Al3P2Sb in P3m1 by AM05 -> mean atomic volume 23.5 Å^3/atom
ScPb2TaO6 in Amm2, +2.4% biaxial strain in the (010) plane by GGA-PBEsol -> mean atomic volume 14.0 Å^3/atom
hexagonal As2BiCd3N in P-6m2, at a pressure of 3 GPa by CHGNet 0.3.0 (machine-learned potential) -> mean atomic volume 25.7 Å^3/atom
Ti2Nb3ZrN6 in P3m1 by SevenNet-l3i5 (machine-learned potential) -> mean atomic volume 10.8 Å^3/atom
Ga4SbAs3 in P-43m by PBEsol+D3(BJ) -> mean atomic volume 23.4 Å^3/atom
monoclinic CrO2Pt in C2/m, +1.2% [001] uniaxial strain by GGA-PBEsol -> mean atomic volume 10.8 Å^3/atom
In2GaAlO6 in Cm by GGA-PBE -> mean atomic volume 12.1 Å^3/atom
D022 Al3Ta in I4/mmm, -1% [001] uniaxial strain by DFT-LDA -> mean atomic volume 15.2 Å^3/atom; vs observed: unstrained Al3Ta (I4/mmm): volume 15.75 Å³/atom (293 K, diffraction)
monoclinic HNaO, -1.6% [001] uniaxial strain by GGA-PBE -> mean atomic volume 11.1 Å^3/atom; vs observed: unstrained HNaO (P21/m): volume 10.98 Å³/atom (diffraction)
rhombohedral GeMg2O6Sn in R3, biaxial ε_∥ = +0.5%, (0001) plane by MACE-MPA-0 (machine-learned potential) -> mean atomic volume 11.0 Å^3/atom
monoclinic CoGe2Si2Zr in C2 by r2SCAN+rVV10 -> mean atomic volume 15.2 Å^3/atom
orthorhombic CoRu7 in Pmmm, biaxial ε_∥ = +2.4%, (001) plane by SevenNet-l3i5 (machine-learned potential) -> mean atomic volume 14.0 Å^3/atom
Cs3Mg2MnF9 in P63/mmc by PBE+U -> mean atomic volume 16.6 Å^3/atom
tetragonal Ba2LiO4Sc in P4/mmm, biaxial ε_∥ = -1%, (001) plane by rigid-ion Morse (force field) -> mean atomic volume 17.9 Å^3/atom
MnFe2 in P-3m1, -2% biaxial strain in the (0001) plane by PET-OMat-S (machine-learned potential) -> mean atomic volume 10.9 Å^3/atom
Ca2ZrPbO6 in P4/mmm by MACE-MPA-0 (machine-learned potential) -> mean atomic volume 14.9 Å^3/atom
trigonal Bi2GeS7Sb2 in P3m1 by rev-vdW-DF2 -> mean atomic volume 24.3 Å^3/atom
tetragonal GeSeTh in I4/mmm by PET-MAD-S 1.6 (machine-learned potential) -> mean atomic volume 24.3 Å^3/atom
orthorhombic BiSe4V in Cmcm by PET-OMat-S (machine-learned potential) -> mean atomic volume 32.1 Å^3/atom
orthorhombic C2GeO6 in C222 by GGA-PBE -> mean atomic volume 10.7 Å^3/atom
tetragonal Ag2Ti in I4/mmm, at a pressure of 9 GPa by GGA-PBEsol -> mean atomic volume 15.5 Å^3/atom
GeCO4 in F-43m by GGA-PBE -> mean atomic volume 15.2 Å^3/atom
rhombohedral Al4C2SeTe in R3m by r2SCAN+D3(BJ) -> mean atomic volume 17.7 Å^3/atom
MgZn2O3 in Imm2, -2.4% uniaxial strain along [001] by vdW-DF2 -> mean atomic volume 12.9 Å^3/atom